With r2SCAN+D3(BJ)-ATM, we obtain for C substituting for N (next to 2 In and 4 Sc) in ScInN2 (C2/m) (1 in 16) a largest on-site spin moment of 0.344 μB.
With r2SCAN, we obtain for VSnO4 (Cmmm) a largest on-site spin moment of 1.025 μB.
Calculations on the (001) surface plane of rutile manganese difluoride (P4_2/mnm) (6.6 Å thick film) with PBEsol+U (remark: not the ground state) yield a largest on-site spin moment of 4.759 μB.
Calculations on a neutral missing W atom in TiWS2Te2 (P-6m2) (24-atom supercell) with PBE+D3(BJ) yield a largest on-site spin moment of 0.056 μB.
With PBEsol, we obtain for manganese(II) selenide (MnSe) (C2/m) (+2% biaxial strain in the (11-20) plane) a largest on-site spin moment of 4.091 μB.
With HSE06, we obtain for MnZrSrBaO6 (Pmmm) (remark: not the ground state) a largest on-site spin moment of 2.670 μB.
Calculations on molysite (iron(III) chloride) with LDA (remark: not the ground state) yield a largest on-site spin moment of 3.664 μB. When FeCl3 (R-3) is measured, the ordered moment is 4.3 μB (for Fe, 4.2 K, neutron diffraction).
With r2SCAN, we obtain for NbZrHfVO8 (I-4) a largest on-site spin moment of 1.491 μB.
With HSE03, we obtain for P replacing Te in ordered HgS0.8Te0.2 (I-4m2) (substitution level 1/5) a largest on-site spin moment of 0.172 μB.
With PBE, we obtain for the (110) surface plane of MnKCsH6 (F-43m) (12.0 Å thick film) a largest on-site spin moment of 2.843 μB.
Calculations on Ni2MgO4 (I4_1/a) with PBE yield a largest on-site spin moment of 0.744 μB.
Calculations on the (11-20) surface plane of ZnMnOTe (P3m1) (3.9 Å thick film) with LDA+U yield a largest on-site spin moment of 4.466 μB.
With LDA, we obtain for Bi2MnP2I2 (R-3m) a largest on-site spin moment of 4.092 μB.
With PBEsol, we obtain for MnCdTe2 (Cm) a largest on-site spin moment of 4.101 μB.
Calculations on cobalt(II) carbonate (CoCO3) (R-3c) with mBJ (remark: not the ground state) yield a largest on-site spin moment of 2.821 μB.
Calculations on the (11-20) surface of CuCrS2 (R3m) (7.0 Å film) with PBE yield a largest on-site spin moment of 2.775 μB.
Calculations on TiNbO4 (I-4m2) with WC yield a largest on-site spin moment of 0.379 μB.
Calculations on Nb replacing Mo in a sheet of zirconium(IV) molybdate (ZrMo2O8) (x_Nb = 25%) with LAK (remark: doubtful: the cells may differ in a second way, such as a distortion that only some of them made, so their differences needn't come from the stated change) yield a largest on-site spin moment of 0.715 μB.
With LDA, we obtain for the (11-20) surface plane of O3-type sodium thiochromite (8.8 Å thick film) a largest on-site spin moment of 2.777 μB.
With HSE06+D3(BJ), we obtain for the (100) surface plane of NbVO4 (Imm2) (7.9 Å thick film) a largest on-site spin moment of 1.393 μB.
Calculations on rhombohedral BFO (R3c) with LDA yield a largest on-site spin moment of 3.860 μB. When it is measured, the ordered moment is 3.7 μB (perovskite, for Fe, neutron diffraction).
Calculations on LaCeTe6 (Amm2) with r2SCAN yield a largest on-site spin moment of 0.879 μB.